First-principles data

ordered Zr0.25Ti0.75O2 (P2/m), (010) plane strained biaxially by -3% by GW (G0W0@PBE) => theoretical band gap 3.45 eV
delafossite CuInO2 by SevenNet-l3i5 (machine-learned potential) => volume 14.2 Å³/atom [lab value: volume 13.60 Å³/atom (diffraction)]
W3TiS3Se5 (P3m1) by DFT (LDA) => theoretical band gap 0.00 eV
LiPtIn2 (Fm-3m) by DFT-PBEsol => bulk modulus 100 GPa